How well do first-principles methods describe LaNiGa2 (Cmcm)?

Debye temperature. Experiment gives 294 K (polycrystal, calorimetric, C/T = γ + βT² fit just above Tc). Calculations give 288 K with r²SCAN.